Task: estimate the DFT (PBEsol) result for rhombohedral NiAl (nickel monoaluminide) (space group No. 166).
Answer: density of states within about 0.4 eV of the Fermi level 0.423 states/eV per atom, Drude plasma energy (mean over directions) 7.290 eV, Drude plasma energy (in the basal plane) 7.305 eV, Drude plasma energy (along c) 7.261 eV, resistivity times mean free path, ρλ (mean over directions) 7.221 10⁻¹⁶ Ω m² and resistivity times mean free path, ρλ (in the basal plane) 7.196 10⁻¹⁶ Ω m²

Q: What does DFT-LDA give for a neutral S antisite on the Ge site in monoclinic ordered Sn0.5Ge0.5S1.5Se0.5 (space group No. 12) (24-atom supercell)?
A: The mean outward shift of the defect site's first shell of neighbours is 0.003 Å and the largest shift of a host atom is 0.044 Å.

Task: estimate the HSE06@PBE result for an ultrathin sheet of monoclinic ordered Mg0.5Hg0.5I2 (space group No. 11) (thickness 1 layer).
Answer: ionization potential 6.8 eV

Task: estimate the DFT (PBEsol) result for orthorhombic TiGeSi(100) (space group No. 43) (6.1 Å slab).
Answer: mean distance to the nearest neighbour 2.508 Å, distance between the film's outermost nuclei 5.104 Å and shortest distance between two atoms 2.463 Å

Task: estimate the DFT (PBE) result for rhombohedral NiCu3(11-20) (space group No. 166) (6.2 Å slab) (remark: doubtful: the cells may be in different spin or electronic states, so their differences needn't come from the stated change).
Answer: work function 4.3 eV

Q: What does DFT (PBEsol) give for a neutral Ge vacancy in orthorhombic ordered Sn0.5Ge0.5O2 (space group No. 65) (24-atom supercell)?
A: The net spin moment of the cell is 3.988 μB and the largest spin moment on one atom is 0.472 μB.

Q: What does PET-OMat-S+D3(BJ) (machine-learned potential) give for rhombohedral Cd2AsBr (space group No. 160) (remark: without LO-TO splitting)?
A: The highest zone-center phonon frequency is 212 cm⁻¹.

Q: What does r2SCAN+D4 give for substitutional O on the Cl site (site 3 of 3) in trigonal Cs5RbCl6 (space group No. 164) (sublattice concentration 1/18) (remark: doubtful: it includes the strain energy of another functional's geometry)?
A: The substitution energy is 3.1 eV.

Q: What does WC give for B20 manganese monosilicide(001) (8.9 Å slab)?
A: The work function is 4.2 eV.

Q: What does PET-MAD-S 1.6 (machine-learned potential) give for ZrSiC2 (space group P63mc)?
A: The volume is 13 Å³ per atom.

As measured, Ni (Fm-3m) has a volume of 10.94 Å³/atom (diffraction).
Task: estimate the DFT (PBEsol) result for hcp nickel (space group No. 194).
Answer: volume 10 Å³ per atom

Q: What does PW91 give for the (100) surface plane of tetragonal Li3PS4 (lithium thiophosphate) (space group No. 121) (13.9 Å slab)?
A: The ionization potential is 5.8 eV.